Computed values

Zn2MgO3 in P3m1, No. 156, (0001)-plane biaxial strain: +1.5% by PET-MAD-S 1.6 (machine-learned potential) (remark: without LO-TO splitting) -> highest-frequency Γ mode without LO–TO splitting 590 cm-1
SnNbPb2O6 in P4/mmm, No. 123 by SevenNet-0 (machine-learned potential) (remark: without LO-TO splitting) -> highest-frequency Γ mode without LO–TO splitting 624 cm-1
NiAs-type ScTe in P63/mmc by GGA-PBE (remark: without LO-TO splitting) -> highest-frequency Γ mode without LO–TO splitting 218 cm-1
Zn3SeTe2 in P3m1 by PET-OMat-S (machine-learned potential) (remark: without LO-TO splitting) -> highest-frequency Γ mode without LO–TO splitting 205 cm-1
InAlAsSb in P3m1 by r²SCAN (remark: without LO-TO splitting) -> highest-frequency Γ mode without LO–TO splitting 309 cm-1
niobium phosphide (NbP) in I41md, No. 109 by AM05 (remark: without LO-TO splitting) -> highest-frequency Γ mode without LO–TO splitting 391 cm-1; vs measured: highest zone-centre phonon 391 cm⁻¹ (single crystal, Raman at room temperature)
InSe, sheet, -1% biaxial strain in its plane by GGA-PBE (remark: without LO-TO splitting) -> highest-frequency Γ mode without LO–TO splitting 220 cm-1
trigonal tellurium in P3121, No. 152, (11-20)-plane biaxial strain: -1.5% by PBE+D3(BJ) (remark: without LO-TO splitting) -> highest-frequency Γ mode without LO–TO splitting 131 cm-1; vs measured: unstrained Te (P3121): highest zone-centre phonon 141.2 cm⁻¹ (powder, Raman)
Cs2PdBr6 in Fm-3m, on the lattice of Cs2PdI6 by PET-MAD-S 1.6+D3(BJ) (machine-learned potential) (remark: without LO-TO splitting) -> highest-frequency Γ mode without LO–TO splitting 254 cm-1; vs measured: unstrained Cs2PdBr6 (Fm-3m): highest zone-centre phonon 255 cm⁻¹ (powder, far-infrared ATR peak)
In6P3As2Sb in P-4m2, No. 115 by PET-OMAD-S (machine-learned potential) (remark: without LO-TO splitting) -> highest-frequency Γ mode without LO–TO splitting 309 cm-1
Zn2HgCdS4 in P3m1, No. 156, lattice parameters set to MgHgZn2S4 values by GGA-PBE (remark: without LO-TO splitting) -> highest-frequency Γ mode without LO–TO splitting 334 cm-1
stannite-type InZn2CuSe4, under 1 GPa by PET-MAD-S 1.6+D3(BJ) (machine-learned potential) (remark: without LO-TO splitting) -> highest-frequency Γ mode without LO–TO splitting 227 cm-1